Relaxed structures from a DFT study of Ba on Ge's site in GeSe2 (I-42d)

They can include metastable forms and reference structures, such as a clean host or a free molecule. Learned potentials proposed many of the starting structures, and made any amorphous part.

A periodic cell (BaGe15Se32, charge +3, atomic moments summing to 0.6 μB), relaxed in r2SCAN+rVV10:
48
Lattice="-11.5864 0 0 0 -11.5864 0 -5.7932 -5.7932 9.6418" pbc="T T T"
Se -6.966 -7.208 1.045
Se -10.345 -4.267 1.032
Se -4.25 -4.287 1.008
Se -4.268 -10.261 1.101
Se -1.899 -6.777 1.11
Se -7.153 -1.579 1.09
Se -9.946 -7.877 1.165
Se -1.61 -1.584 1.59
Ba -9.917 -11.237 1.673
Ge -5.643 -8.71 2.261
Ge -5.718 -3.018 2.329
Ge -11.972 -7.972 2.401
Ge -11.836 -3.205 2.544
Se -12.955 -9.902 3.345
Se -4.089 -13.189 3.428
Se -7.282 -10.02 3.433
Se -7.168 -4.493 3.486
Se -4.305 -7.309 3.628
Se -10.183 -6.939 3.772
Se -10.338 -13.487 3.905
Se -13.03 -4.686 3.937
Ge -8.735 -8.605 4.718
Ge -8.485 -3.072 4.839
Ge -2.923 -8.779 4.853
Ge -14.437 -3.071 4.879
Se -7.117 -12.927 5.682
Se -10.166 -10.214 5.662
Se -4.366 -10.322 5.92
Se -7.162 -7.318 5.863
Se -4.495 -4.295 6.021
Se -13.052 -13.152 6.09
Se -13.251 -7.385 6.299
Se -9.78 -4.337 6.369
Ge -8.659 -11.579 6.907
Ge -14.528 -11.732 7.223
Ge -8.443 -5.989 7.338
Ge -14.774 -5.838 7.26
Se -10.095 -12.997 8.141
Se -7.332 -9.998 8.055
Se -16.363 -13.13 8.282
Se -10.111 -7.316 8.384
Se -13.204 -10.233 8.47
Se -16.586 -6.916 8.5
Se -6.56 -16.691 8.636
Se -13.327 -16.05 8.6
Ge -11.435 -11.526 9.421
Ge -6.085 -11.403 9.45
Ge -11.577 -5.834 9.539

A periodic cell (BaGe15Se32, charge +3, atomic moments summing to 0.6 μB), relaxed in r2SCAN+rVV10 with forces of up to 0.13 eV/Å left:
48
Lattice="-11.5864 0 0 0 -11.5864 0 -5.7932 -5.7932 9.6418" pbc="T T T"
Se -7.358 -7.171 0.948
Se -4.442 -4.383 0.949
Se -1.473 -2.91 0.87
Se -4.58 -9.975 1.138
Se -7.288 -1.405 1.061
Se -1.169 -7.439 1.177
Se -9.845 -4.758 1.234
Ba -1.876 -11.628 1.79
Se -9.623 -9.764 1.782
Ge -5.848 -2.948 2.175
Ge -5.968 -8.463 2.295
Ge -11.47 -3.541 2.444
Ge -11.264 -8.267 2.805
Se -7.839 -9.872 3.337
Se -10.234 -13.323 3.427
Se -4.266 -13.242 3.416
Se -4.443 -7.12 3.519
Se -7.216 -4.35 3.508
Se -12.813 -4.771 4.004
Se -12.684 -9.672 4.125
Se -10.14 -6.765 4.203
Ge -14.377 -3.122 4.649
Ge -8.579 -2.854 4.742
Ge -3.095 -8.537 4.882
Ge -8.819 -8.432 5.166
Se -13.034 -13.006 5.645
Se -7.177 -12.824 5.739
Se -4.454 -10.282 5.681
Se -4.436 -4.263 5.869
Se -7.01 -7.396 6.213
Se -10.123 -10.04 6.262
Se -9.739 -4.224 6.323
Se -13.433 -7.276 6.428
Ge -14.533 -11.69 6.934
Ge -8.602 -11.595 7.19
Ge -14.751 -5.575 7.347
Ge -8.276 -5.734 7.367
Se -15.89 -13.232 8.123
Se -6.849 -10.28 8.249
Se -13.126 -10.224 8.161
Se -13.024 -15.819 8.301
Se -10.033 -13.057 8.357
Se -6.463 -16.267 8.591
Se -9.822 -7.047 8.666
Se -16.473 -6.461 8.785
Ge -11.642 -11.613 9.38
Ge -11.66 -5.736 9.502
Ge -17.101 -11.818 9.55

A periodic cell (BaGe15Se32, charge -2), relaxed in r2SCAN+rVV10:
48
Lattice="-11.5864 0 0 0 -11.5864 0 -5.7932 -5.7932 9.6418" pbc="T T T"
Ba -0.025 -11.564 0
Ge -5.779 -11.582 0.052
Se -7.227 -7.287 1.15
Se -4.336 -4.281 1.125
Se -4.376 -10.167 1.33
Se -9.623 -9.68 1.337
Se -1.308 -7.278 1.26
Se -10.317 -4.365 1.258
Se -1.976 -1.905 1.318
Se -7.184 -1.451 1.292
Ge -11.239 -8.558 2.448
Ge -11.961 -3.046 2.433
Ge -5.784 -8.637 2.463
Ge -5.782 -2.952 2.456
Se -10.383 -13.081 3.379
Se -12.803 -10.105 3.455
Se -4.203 -7.232 3.525
Se -7.365 -4.354 3.518
Se -4.493 -13.188 3.904
Se -7.102 -9.996 3.884
Se -10.052 -7.048 3.856
Se -13.147 -4.541 3.861
Ge -8.833 -2.818 4.62
Ge -14.335 -8.752 4.665
Ge -8.627 -8.539 4.99
Ge -14.57 -3.063 5.018
Se -7.392 -12.869 5.719
Se -4.219 -10.247 5.786
Se -12.851 -7.325 5.813
Se -10.315 -4.215 5.789
Se -13.047 -13.165 6.11
Se -10.15 -10.002 6.11
Se -7.277 -7.009 6.211
Se -4.317 -4.6 6.26
Ge -14.444 -11.59 7.192
Ge -8.757 -11.597 7.169
Ge -8.806 -5.407 7.192
Ge -14.34 -6.145 7.251
Se -7.678 -15.372 8.286
Se -15.943 -13.015 8.342
Se -7.233 -10.2 8.319
Se -13.03 -16.072 8.392
Se -15.439 -7.745 8.416
Se -10.101 -7.064 8.375
Se -10.093 -13.043 8.49
Se -13.081 -10.15 8.489
Ge -11.579 -11.586 9.638
Ge -5.813 -11.614 9.583

A periodic cell (BaGe15Se32, charge +4), relaxed in HSE06:
48
Lattice="-11.5864 0 0 0 -11.5864 0 -5.7932 -5.7932 9.6418" pbc="T T T"
Ge -6.117 -0.442 0.068
Ge -11.501 -5.719 0.18
Ge -5.869 -5.715 0.207
Se -11.965 -0.762 0.947
Se -1.165 -7.571 1.049
Se -7.198 -7.478 1.124
Se -10.226 -10.791 1.284
Se -4.351 -10.798 1.298
Se -10.028 -4.33 1.378
Se -4.501 -4.293 1.492
Se -7.493 -1.522 1.596
Ge -11.415 -9.028 2.412
Ge -5.678 -8.727 2.375
Ge -11.32 -2.622 2.391
Ge -5.956 -2.912 2.744
Se -13.146 -3.869 3.16
Se -4.133 -7.239 3.289
Se -13.121 -10.35 3.42
Se -9.945 -7.508 3.446
Se -10.029 -12.994 3.917
Se -6.88 -10.088 3.876
Se -4.604 -12.965 3.984
Se -7.228 -4.431 4.009
Ge -14.212 -8.587 4.498
Ge -14.405 -14.28 4.768
Ge -8.515 -8.685 4.927
Ge -8.857 -3.076 5.054
Se -12.607 -7.192 5.432
Se -3.979 -4.631 5.636
Se -10.553 -4.56 5.747
Se -9.953 -10.191 6.024
Se -12.996 -12.904 6.079
Se -4.102 -9.538 6.266
Se -7.413 -13.284 6.381
Se -7.514 -7.082 6.433
Ge -14.119 -6.113 6.829
Ge -14.334 -11.426 7.331
Ge -9.457 -5.98 7.296
Ge -8.642 -11.523 7.466
Se -15.57 -7.779 7.842
Ba -5.926 -15.659 8.151
Se -10.629 -7.67 8.392
Se -13.223 -16.281 8.483
Se -15.791 -12.822 8.528
Se -10.192 -12.841 8.616
Se -7.139 -10.093 8.607
Se -13.016 -10.029 8.637
Se -9.114 -15.819 8.972

A periodic cell (BaGe15Se32, charge +3, net moment 1 μB), relaxed in HSE06:
48
Lattice="-11.5864 0 0 0 -11.5864 0 -5.7932 -5.7932 9.6418" pbc="T T T"
Ge -6.068 -0.366 0.024
Ge -11.482 -5.755 0.133
Ge -5.883 -5.67 0.121
Se -1.187 -7.544 1.064
Se -7.182 -7.417 1.113
Se -12.071 -0.722 1.079
Se -4.296 -10.743 1.261
Se -10.021 -4.296 1.272
Se -10.288 -10.784 1.367
Se -4.477 -4.287 1.406
Se -7.459 -1.499 1.506
Ge -5.668 -8.674 2.365
Ge -11.308 -2.635 2.363
Ge -11.469 -8.984 2.466
Ge -5.919 -2.891 2.653
Se -13.125 -3.891 3.125
Se -4.15 -7.245 3.387
Se -13.13 -10.288 3.524
Se -9.98 -7.463 3.462
Se -6.958 -10.084 3.746
Se -9.984 -13.027 3.885
Se -4.587 -12.927 3.873
Se -7.189 -4.44 3.889
Ge -14.398 -14.249 4.687
Ge -14.325 -8.64 4.695
Ge -8.525 -8.678 4.883
Ge -8.803 -3.121 4.99
Se -12.711 -7.211 5.595
Se -3.952 -4.546 5.604
Se -10.505 -4.592 5.689
Se -9.922 -10.225 5.986
Se -12.987 -12.955 6.055
Se -4.202 -9.801 6.188
Se -7.376 -13.361 6.359
Se -7.478 -7.099 6.379
Ge -14.172 -5.989 6.943
Ge -14.381 -11.451 7.231
Ge -9.405 -5.976 7.261
Ge -8.62 -11.59 7.413
Se -15.741 -7.309 8.03
Ba -5.83 -15.767 8.173
Se -13.053 -16.121 8.448
Se -10.567 -7.638 8.399
Se -15.745 -12.872 8.539
Se -7.123 -10.148 8.537
Se -13.048 -10.027 8.517
Se -10.216 -12.854 8.568
Se -9.037 -15.796 8.926

A periodic cell (BaGe15Se32, charge +2), relaxed in HSE06:
48
Lattice="-11.5864 0 0 0 -11.5864 0 -5.7932 -5.7932 9.6418" pbc="T T T"
Ge -6.016 -0.349 0.011
Ge -11.474 -5.777 0.137
Ge -5.876 -5.689 0.106
Se -1.213 -7.509 1.124
Se -7.165 -7.424 1.135
Se -12.212 -12.281 1.216
Se -10.029 -4.254 1.223
Se -4.25 -10.737 1.274
Se -10.388 -10.786 1.43
Se -4.439 -4.323 1.375
Se -7.436 -1.527 1.44
Ge -11.338 -2.633 2.35
Ge -5.662 -8.685 2.407
Ge -11.511 -8.961 2.542
Ge -5.89 -2.911 2.598
Se -13.114 -3.928 3.144
Se -9.989 -7.443 3.5
Se -4.22 -7.26 3.53
Se -13.166 -10.213 3.636
Se -7.026 -10.109 3.705
Se -4.575 -12.938 3.808
Se -7.167 -4.449 3.848
Se -9.969 -13.062 3.869
Ge -2.814 -14.271 4.684
Ge -14.43 -8.674 4.878
Ge -8.535 -8.68 4.901
Ge -8.772 -3.145 4.973
Se -3.963 -4.516 5.641
Se -10.452 -4.628 5.702
Se -12.799 -7.257 5.764
Se -9.944 -10.241 5.982
Se -12.943 -13.049 6.07
Se -4.286 -10.128 6.079
Se -7.348 -13.383 6.35
Se -7.407 -7.135 6.375
Ge -14.222 -5.926 7.078
Ge -14.369 -11.538 7.201
Ge -9.333 -6.004 7.272
Ge -8.631 -11.629 7.382
Ba -5.797 -15.754 8.228
Se -15.873 -6.993 8.164
Se -12.865 -16.051 8.415
Se -10.5 -7.653 8.423
Se -10.228 -12.893 8.543
Se -7.129 -10.205 8.514
Se -13.061 -10.074 8.489
Se -15.712 -12.918 8.597
Se -9.004 -15.796 8.928

A periodic cell (BaGe15Se32, charge +1, net moment 1 μB), relaxed in HSE06 with forces of up to 0.11 eV/Å left:
48
Lattice="-11.5864 0 0 0 -11.5864 0 -5.7932 -5.7932 9.6418" pbc="T T T"
Ge -5.634 -11.377 0.11
Ge -0.087 -5.82 0.106
Ge -5.747 -5.831 0.216
Se -10.816 -10.863 0.994
Se -1.012 -0.83 1.046
Se -1.567 -7.396 1.075
Se -10.305 -4.187 1.155
Se -4.387 -4.249 1.345
Se -7.184 -7.265 1.428
Se -7.157 -1.097 1.445
Se -4.241 -10.061 1.469
Ge -11.829 -9.036 2.171
Ge -11.593 -2.579 2.391
Ge -5.821 -2.812 2.541
Ge -5.765 -8.695 2.662
Se -10.17 -7.685 3.086
Se -13.079 -4.056 3.458
Se -10.01 -12.88 3.566
Se -13.176 -10.202 3.702
Se -7.308 -4.242 3.653
Se -4.412 -12.98 3.81
Se -7.116 -10.216 3.892
Se -4.412 -7.213 3.937
Ge -8.91 -8.888 4.666
Ge -8.793 -14.419 4.847
Ge -14.487 -14.419 4.915
Ge -14.297 -8.544 4.912
Se -7.902 -6.906 5.441
Se -12.68 -6.977 5.608
Se -10.425 -4.091 5.934
Se -13.043 -12.988 6.132
Se -7.384 -13.001 6.108
Se -10.306 -10.105 6.124
Se -4.125 -9.999 6.196
Se -4.091 -4.406 6.257
Ge -9 -5.548 7.131
Ge -13.907 -5.707 7.213
Ge -8.865 -11.597 7.264
Ge -14.422 -11.573 7.433
Ba -5.83 -7.512 7.717
Se -7.218 -16.202 8.134
Se -12.751 -15.698 8.498
Se -15.995 -12.974 8.497
Se -10.215 -7.115 8.459
Se -10.178 -13.042 8.569
Se -7.459 -10.23 8.623
Se -12.959 -10.193 8.656
Se -14.524 -7.313 8.787

A periodic cell (BaGe15Se32), relaxed in HSE06 with forces of up to 0.11 eV/Å left:
48
Lattice="-11.5864 0 0 0 -11.5864 0 -5.7932 -5.7932 9.6418" pbc="T T T"
Ge -5.654 -11.498 0.138
Ge -11.661 -5.842 0.148
Ge -5.768 -5.737 0.283
Se -10.8 -10.86 0.911
Se -0.961 -0.856 0.892
Se -1.587 -7.414 1.07
Se -10.284 -4.223 1.196
Se -4.273 -10.077 1.437
Se -7.192 -7.242 1.44
Se -7.045 -1.368 1.373
Se -4.301 -4.337 1.495
Ge -11.863 -9.097 2.135
Ge -11.568 -2.542 2.341
Ge -5.788 -8.719 2.639
Ge -5.656 -2.758 2.636
Se -10.232 -7.713 3.044
Se -9.973 -12.841 3.508
Se -13.016 -3.996 3.492
Se -13.181 -10.241 3.699
Se -7.208 -4.165 3.724
Se -4.29 -12.901 3.876
Se -7.167 -10.212 3.876
Se -4.431 -7.276 3.967
Ge -8.948 -8.861 4.636
Ge -8.778 -14.369 4.833
Ge -14.307 -8.608 4.944
Ge -14.385 -14.345 4.973
Se -8.028 -6.779 5.258
Se -12.736 -7.012 5.655
Se -10.416 -3.989 5.982
Se -7.387 -12.971 6.143
Se -10.303 -10.08 6.143
Se -4.121 -10.127 6.171
Se -4.062 -4.324 6.202
Se -12.949 -12.97 6.262
Ge -8.989 -5.505 7.108
Ge -14.01 -5.726 7.226
Ge -8.875 -11.577 7.295
Ba -6.005 -7.672 7.431
Ge -14.374 -11.559 7.51
Se -7.152 -16.244 8.086
Se -10.131 -7.117 8.428
Se -12.709 -15.794 8.49
Se -15.968 -12.981 8.536
Se -10.244 -12.969 8.596
Se -7.47 -10.251 8.692
Se -14.907 -7.188 8.69
Se -13.024 -10.09 8.764

A periodic cell (BaGe15Se32, charge -1, net moment 1 μB), relaxed in HSE06:
48
Lattice="-11.5864 0 0 0 -11.5864 0 -5.7932 -5.7932 9.6418" pbc="T T T"
Ge -5.545 -11.558 0.034
Ge -0.113 -5.891 0.091
Ge -5.723 -5.781 0.096
Se -10.697 -10.577 1.067
Se -10.448 -4.134 1.078
Se -4.163 -10.097 1.295
Se -7.118 -7.272 1.29
Se -1.566 -7.298 1.268
Se -4.215 -4.377 1.281
Se -6.937 -1.395 1.335
Se -1.433 -1.004 1.573
Ge -11.735 -8.931 2.299
Ge -5.715 -8.763 2.479
Ge -5.591 -2.891 2.519
Ge -11.771 -2.694 2.49
Se -10.204 -7.452 3.326
Se -9.998 -13.013 3.415
Se -7.231 -10.239 3.562
Se -7.15 -4.329 3.551
Se -13.061 -4.23 3.72
Se -13.154 -10.134 3.77
Se -4.407 -7.275 3.775
Se -4.339 -13.047 3.883
Ge -8.777 -8.8 4.607
Ge -8.692 -2.923 4.66
Ge -14.454 -14.452 5.048
Ge -14.422 -8.584 4.965
Se -7.554 -7.028 5.561
Se -10.293 -4.275 5.693
Se -12.84 -7.069 5.775
Se -7.325 -13.065 5.947
Se -10.195 -10.131 5.971
Se -13.046 -12.96 6.232
Se -4.284 -10.003 6.25
Se -4.153 -4.355 6.338
Ge -8.873 -5.589 7.03
Ge -8.849 -11.711 7.093
Ge -14.075 -5.741 7.32
Ge -14.477 -11.509 7.445
Se -7.31 -16.105 8.231
Se -10.105 -7.214 8.282
Se -12.61 -15.826 8.417
Se -10.205 -13.068 8.445
Se -7.417 -10.399 8.435
Ba -6.211 -7.479 8.374
Se -15.922 -13.011 8.574
Se -13.016 -10.099 8.663
Se -14.889 -7.173 8.845

A periodic cell (BaGe15Se32, charge -2), relaxed in HSE06 with forces of up to 0.11 eV/Å left:
48
Lattice="-11.5864 0 0 0 -11.5864 0 -5.7932 -5.7932 9.6418" pbc="T T T"
Ge -5.799 -11.575 0.055
Se -4.36 -4.293 1.13
Se -7.216 -7.281 1.164
Se -10.311 -4.354 1.24
Se -4.393 -10.159 1.322
Se -1.276 -7.311 1.252
Se -1.924 -1.859 1.258
Se -7.191 -1.461 1.277
Se -9.613 -9.708 1.377
Ge -11.954 -3.027 2.39
Ge -5.789 -2.946 2.444
Ge -11.221 -8.569 2.466
Ge -5.79 -8.639 2.468
Se -10.377 -13.086 3.351
Se -12.798 -10.096 3.451
Se -4.196 -7.259 3.521
Se -7.37 -4.331 3.513
Se -13.148 -4.506 3.813
Se -4.476 -13.198 3.876
Se -7.097 -9.961 3.921
Se -10.046 -7.063 3.871
Ge -8.851 -2.817 4.6
Ge -14.326 -8.759 4.66
Ge -8.627 -8.53 5.02
Ge -14.565 -3.062 4.99
Se -7.42 -12.885 5.712
Se -4.188 -10.257 5.786
Se -12.847 -7.324 5.781
Se -10.32 -4.221 5.757
Se -13.061 -13.178 6.1
Se -10.12 -9.998 6.149
Se -7.31 -6.981 6.232
Se -4.28 -4.614 6.229
Ge -14.443 -11.608 7.191
Ge -8.744 -11.61 7.185
Ge -14.314 -6.155 7.225
Ge -8.852 -5.4 7.194
Se -7.739 -15.368 8.294
Se -13.056 -16.075 8.402
Se -15.925 -13.022 8.359
Se -7.24 -10.221 8.354
Se -15.434 -7.735 8.379
Se -10.115 -7.049 8.391
Se -10.097 -13.037 8.5
Se -13.082 -10.17 8.479
Ba -5.786 -17.307 9.563
Ge -11.585 -11.59 9.634
Ge -5.798 -11.625 9.593

A periodic cell (BaGe15Se32, charge -1, net moment 1 μB), relaxed in HSE06:
48
Lattice="-11.5864 0 0 0 -11.5864 0 -5.7932 -5.7932 9.6418" pbc="T T T"
Ge -5.785 -11.567 0
Ba -0.162 -11.591 0.238
Se -7.235 -7.313 1.096
Se -4.384 -4.393 1.102
Se -10.304 -4.285 1.216
Se -7.179 -1.455 1.226
Se -4.41 -10.151 1.291
Se -9.682 -9.675 1.323
Se -1.29 -7.229 1.278
Se -2.09 -2.087 1.483
Ge -5.768 -2.951 2.349
Ge -5.797 -8.621 2.437
Ge -11.25 -8.526 2.47
Ge -11.892 -3.15 2.563
Se -10.394 -13.09 3.422
Se -12.785 -10.085 3.485
Se -4.205 -7.25 3.511
Se -4.162 -13.233 3.586
Se -7.268 -4.279 3.575
Se -7.135 -9.947 3.849
Se -10.083 -7.02 3.871
Se -13.067 -4.645 3.947
Ge -8.782 -14.368 4.647
Ge -14.38 -8.775 4.666
Ge -8.619 -8.483 4.975
Ge -14.482 -3.123 5.025
Se -7.352 -12.827 5.711
Se -4.255 -10.285 5.755
Se -12.932 -7.354 5.848
Se -10.237 -4.193 5.799
Se -13.05 -13.137 6.073
Se -10.097 -9.971 6.104
Se -7.26 -6.991 6.204
Se -4.329 -4.539 6.226
Ge -14.482 -11.603 7.162
Ge -8.702 -11.528 7.175
Ge -14.399 -6.116 7.247
Ge -8.751 -5.394 7.203
Se -7.571 -15.387 8.274
Se -7.167 -10.159 8.345
Se -13.051 -16.069 8.359
Se -15.929 -13.031 8.359
Se -10.05 -13.014 8.428
Se -13.1 -10.172 8.431
Se -15.576 -7.646 8.413
Se -10.047 -7.037 8.387
Ge -11.617 -11.629 9.555
Ge -5.777 -11.613 9.59

A periodic cell (BaGe15Se32, charge +4), relaxed in DD-RSH-CAM:
48
Lattice="-11.5864 0 0 0 -11.5864 0 -5.7932 -5.7932 9.6418" pbc="T T T"
Ge -6.12 -0.442 0.068
Ge -11.502 -5.719 0.182
Ge -5.869 -5.714 0.206
Se -11.961 -0.761 0.95
Se -1.161 -7.571 1.051
Se -7.192 -7.476 1.126
Se -10.228 -10.793 1.288
Se -4.354 -10.796 1.292
Se -10.029 -4.329 1.377
Se -4.505 -4.293 1.491
Se -7.492 -1.523 1.596
Ge -11.413 -9.029 2.414
Ge -5.676 -8.728 2.375
Ge -11.321 -2.623 2.391
Ge -5.957 -2.913 2.743
Se -13.146 -3.865 3.165
Se -4.129 -7.241 3.286
Se -13.119 -10.349 3.42
Se -9.942 -7.512 3.445
Se -10.03 -12.995 3.916
Se -6.878 -10.084 3.878
Se -4.605 -12.969 3.983
Se -7.232 -4.427 4.008
Ge -14.212 -8.588 4.495
Ge -14.407 -14.279 4.77
Ge -8.514 -8.685 4.929
Ge -8.86 -3.077 5.053
Se -12.612 -7.189 5.426
Se -3.979 -4.628 5.641
Se -10.551 -4.563 5.748
Se -9.95 -10.192 6.024
Se -12.993 -12.903 6.074
Se -4.092 -9.536 6.27
Se -7.419 -13.287 6.382
Se -7.515 -7.081 6.434
Ge -14.121 -6.115 6.826
Ge -14.331 -11.429 7.33
Ge -9.457 -5.982 7.297
Ge -8.641 -11.524 7.465
Se -15.572 -7.777 7.842
Ba -5.926 -15.658 8.152
Se -10.633 -7.667 8.392
Se -13.228 -16.287 8.482
Se -15.793 -12.816 8.527
Se -10.19 -12.836 8.617
Se -7.139 -10.097 8.607
Se -13.017 -10.031 8.637
Se -9.113 -15.821 8.972

A periodic cell (BaGe15Se32, charge +3, net moment 1 μB), relaxed in DD-RSH-CAM:
48
Lattice="-11.5864 0 0 0 -11.5864 0 -5.7932 -5.7932 9.6418" pbc="T T T"
Ge -6.064 -0.366 0.02
Ge -11.484 -5.757 0.136
Ge -5.877 -5.672 0.117
Se -1.188 -7.549 1.059
Se -7.175 -7.42 1.104
Se -12.062 -0.711 1.079
Se -4.304 -10.727 1.249
Se -10.023 -4.292 1.271
Se -10.289 -10.774 1.367
Se -4.479 -4.287 1.408
Se -7.451 -1.495 1.508
Ge -5.669 -8.67 2.371
Ge -11.308 -2.629 2.361
Ge -11.47 -8.978 2.467
Ge -5.919 -2.894 2.656
Se -13.126 -3.886 3.12
Se -4.149 -7.245 3.397
Se -13.129 -10.28 3.517
Se -9.979 -7.462 3.467
Se -6.963 -10.085 3.74
Se -9.985 -13.023 3.884
Se -4.587 -12.926 3.866
Se -7.189 -4.439 3.896
Ge -2.816 -14.254 4.684
Ge -14.329 -8.648 4.699
Ge -8.527 -8.68 4.885
Ge -8.803 -3.116 4.991
Se -12.71 -7.224 5.599
Se -3.955 -4.545 5.614
Se -10.499 -4.593 5.696
Se -12.99 -12.96 6.049
Se -9.918 -10.227 5.992
Se -4.208 -9.815 6.18
Se -7.383 -13.372 6.376
Se -7.477 -7.099 6.377
Ge -14.166 -5.989 6.939
Ge -14.385 -11.457 7.223
Ge -9.402 -5.978 7.266
Ge -8.619 -11.593 7.418
Se -15.751 -7.291 8.03
Ba -5.827 -15.757 8.18
Se -13.045 -16.122 8.441
Se -10.572 -7.641 8.394
Se -15.751 -12.87 8.539
Se -7.121 -10.151 8.536
Se -13.051 -10.037 8.514
Se -10.21 -12.862 8.57
Se -9.037 -15.794 8.928

A periodic cell (BaGe15Se32, charge +2), relaxed in DD-RSH-CAM:
48
Lattice="-11.5864 0 0 0 -11.5864 0 -5.7932 -5.7932 9.6418" pbc="T T T"
Ge -6.016 -0.349 0.011
Ge -11.474 -5.777 0.138
Ge -5.874 -5.691 0.101
Se -1.206 -7.51 1.123
Se -7.157 -7.422 1.135
Se -12.208 -12.28 1.218
Se -10.031 -4.255 1.222
Se -4.255 -10.731 1.269
Se -10.395 -10.785 1.433
Se -4.447 -4.324 1.375
Se -7.43 -1.525 1.442
Ge -11.338 -2.633 2.346
Ge -5.661 -8.684 2.409
Ge -11.513 -8.961 2.546
Ge -5.889 -2.91 2.599
Se -13.113 -3.923 3.142
Se -9.989 -7.448 3.5
Se -4.216 -7.262 3.526
Se -13.166 -10.214 3.637
Se -7.02 -10.108 3.708
Se -4.574 -12.94 3.806
Se -7.168 -4.445 3.846
Se -9.968 -13.067 3.865
Ge -2.816 -14.271 4.681
Ge -14.429 -8.673 4.873
Ge -8.533 -8.681 4.897
Ge -8.774 -3.146 4.971
Se -3.959 -4.511 5.645
Se -10.451 -4.629 5.699
Se -12.806 -7.256 5.765
Se -9.933 -10.242 5.982
Se -12.952 -13.049 6.068
Se -4.273 -10.125 6.08
Se -7.356 -13.387 6.352
Se -7.416 -7.137 6.376
Ge -14.223 -5.924 7.077
Ge -14.367 -11.538 7.207
Ge -9.337 -6.004 7.271
Ge -8.629 -11.63 7.384
Ba -5.796 -15.751 8.232
Se -15.871 -6.991 8.164
Se -12.866 -16.056 8.413
Se -10.503 -7.649 8.422
Se -10.225 -12.892 8.543
Se -7.13 -10.208 8.516
Se -13.061 -10.075 8.493
Se -15.713 -12.915 8.599
Se -9.008 -15.803 8.93

A periodic cell (BaGe15Se32, charge +1, net moment 1 μB), relaxed in DD-RSH-CAM:
48
Lattice="-11.5864 0 0 0 -11.5864 0 -5.7932 -5.7932 9.6418" pbc="T T T"
Ge -5.611 -11.388 0.055
Ge -0.108 -5.82 0.111
Ge -5.753 -5.851 0.153
Se -10.876 -10.866 1.135
Se -1.545 -7.385 1.137
Se -10.363 -4.101 1.095
Se -1.1 -12.374 1.341
Se -4.375 -4.268 1.273
Se -4.219 -10.062 1.401
Se -7.187 -7.276 1.365
Se -7.139 -1.118 1.387
Ge -11.826 -8.992 2.289
Ge -5.821 -2.85 2.472
Ge -11.605 -2.599 2.503
Ge -5.749 -8.698 2.587
Se -10.134 -7.642 3.148
Se -13.116 -4.084 3.487
Se -9.992 -12.913 3.627
Se -7.291 -4.275 3.602
Se -4.444 -13.003 3.754
Se -13.211 -10.154 3.781
Se -7.115 -10.222 3.789
Se -4.415 -7.183 3.816
Ge -8.833 -8.877 4.679
Ge -8.72 -14.457 4.842
Ge -14.536 -14.414 4.912
Ge -14.368 -8.482 4.918
Se -12.721 -6.951 5.588
Se -7.706 -7.01 5.551
Se -10.351 -4.192 5.848
Se -13.115 -12.954 6.108
Se -7.327 -12.998 6.074
Se -10.266 -10.11 6.087
Se -4.204 -9.898 6.247
Se -4.127 -4.395 6.251
Ge -8.929 -5.599 7.098
Ge -8.858 -11.639 7.212
Ge -13.926 -5.669 7.189
Ge -14.475 -11.512 7.406
Se -7.222 -16.181 8.146
Ba -5.913 -7.515 8.088
Se -12.71 -15.686 8.444
Se -10.204 -7.137 8.41
Se -10.182 -13.067 8.514
Se -15.982 -12.947 8.519
Se -7.496 -10.28 8.612
Se -12.946 -10.186 8.604
Se -14.484 -7.326 8.721

A periodic cell (BaGe15Se32), relaxed in DD-RSH-CAM with forces of up to 0.12 eV/Å left:
48
Lattice="-11.5864 0 0 0 -11.5864 0 -5.7932 -5.7932 9.6418" pbc="T T T"
Ge -5.654 -11.496 0.13
Ge -11.663 -5.846 0.145
Ge -5.773 -5.736 0.281
Se -10.813 -10.866 0.922
Se -0.958 -0.868 0.926
Se -1.579 -7.423 1.067
Se -10.287 -4.223 1.189
Se -4.276 -10.08 1.434
Se -7.186 -7.246 1.439
Se -7.041 -1.365 1.37
Se -4.308 -4.333 1.49
Ge -11.865 -9.102 2.147
Ge -11.555 -2.551 2.356
Ge -5.786 -8.723 2.639
Ge -5.66 -2.759 2.636
Se -10.229 -7.715 3.04
Se -9.964 -12.841 3.506
Se -13.019 -3.993 3.492
Se -13.197 -10.236 3.702
Se -7.211 -4.164 3.725
Se -4.3 -12.899 3.881
Se -7.169 -10.213 3.873
Se -4.438 -7.272 3.963
Ge -8.946 -8.862 4.631
Ge -8.771 -14.366 4.835
Ge -14.316 -8.599 4.943
Ge -14.39 -14.342 4.97
Se -8.018 -6.791 5.264
Se -12.739 -7.01 5.647
Se -10.403 -3.985 5.987
Se -7.386 -12.962 6.141
Se -10.297 -10.079 6.141
Se -4.119 -10.119 6.176
Se -4.056 -4.325 6.198
Se -12.954 -12.967 6.255
Ge -8.982 -5.51 7.104
Ge -14.005 -5.726 7.221
Ge -8.877 -11.577 7.296
Ge -14.375 -11.557 7.508
Ba -6.017 -7.676 7.463
Se -7.144 -16.245 8.07
Se -10.134 -7.115 8.421
Se -12.703 -15.79 8.478
Se -15.968 -12.977 8.532
Se -10.249 -12.966 8.595
Se -7.476 -10.256 8.699
Se -14.903 -7.185 8.687
Se -13.026 -10.089 8.761
